Calculated properties

formula & symmetry & method & remark & result & lab value \\
\hline
monoclinic Cd₃O₂ & Cc & DFT-r2SCAN & - & valence-band separation E_v1 − E_v2 0.82 eV & - \\
Ti8PtAu3 & P4/mmm & DFT-r2SCAN & - & width of the hyperbolic frequency range 0.00 eV; average interband dielectric loss factor ε″ over the 800–2500 nm band 37 & - \\
monoclinic Rb₂K₃TcO₆ & C2/m & DFT-r2SCAN & - & mean atomic volume 17.2 Å^3/atom & - \\
rhombohedral Nb₃MnFe₈ & R3m & DFT-r2SCAN & - & electron occupation of the 4d subshell per niobium atom 4.4; mean energy of the filled niobium 4d states measured from the Fermi level -2.50 eV; electron occupation of the 3d subshell per manganese atom 5.6; mean energy of the filled manganese 3d states measured from the Fermi level -2.51 eV; electron occupation of the 3d subshell per iron atom 6.7; mean energy of the filled iron 3d states measured from the Fermi level -2.61 eV & - \\
Sc2VTe4 & Cm & r2SCAN+rVV10 & - & conduction-band effective mass along b 0.30 m₀; electron effective mass at 6° from the normal to the ab plane 6.2 m₀; m_e* (6° from [100]) 7.9 m₀ & - \\
Rb2LiSrBr5 & Cmc21 & r2SCAN+rVV10 shifted to the HSE06 gap & - & static refractive index n(0) 1.69; high-frequency dielectric constant 2.86; n at 589 nm 1.72; double refraction at long wavelengths 0.014; birefringence Δn at 589 nm 0.014; Abbe number V_d 38 & - \\
monoclinic Na₂Cd₂OsO₆ & C2/m & DFT-r2SCAN & - & size of the spin moment per osmium atom with spin-orbit interaction included 0.79 μ_B & - \\
KCaBe2(BO3)2F & P-31c & r2SCAN with spin–orbit coupling & - & spin-orbit-induced spin splitting in the valence band 0.00 meV; linear spin-splitting coefficient for holes 0.00 eV Å; conduction-electron spin splitting 0.00 meV; k-linear conduction-band spin-splitting coefficient 0.00 eV Å & - \\
K2Zn2Be3F12 & P213 & DFT-r2SCAN & - & energy above hull (E_hull) 10 meV/atom; cohesive energy (E_coh) 4.55 eV/atom; ρ 3.16 g/cm³ & - \\
NASICON-type KSn₂(PO₄)₃ & - & DFT-r2SCAN & - & mean atomic volume 13.3 Å^3/atom & volume = 13.13 Å³/atom (296 K, diffraction) \\
tetragonal Sr₅Zn₄In & P4/mmm & DFT-r2SCAN & - & unscreened free-carrier plasma energy ħω_p 4.68 eV; minimum unscreened plasma energy over polarizations 4.16 eV; position of the lowest plasmon resonance 9.48 eV; plasmonic quality factor −ε_1/ε_2 at 633 nm 0.60; solar absorptivity of the opaque material 32 %; fraction of daylight transmitted by a 10-nm-thick film 37 % & - \\
tetragonal Ca₂Rh₄CuSb₃ & P4̄m2 & DFT-r2SCAN & metallic, and in good metals electrons carry most of the heat & ratio of bulk to shear moduli (K/G) 3.85; compressional wave velocity 4.47 km/s; v_t 1.96 km/s; average acoustic velocity 2.21 km/s; Debye temperature T_D 243 K; κ_min 0.63 W/m·K & - \\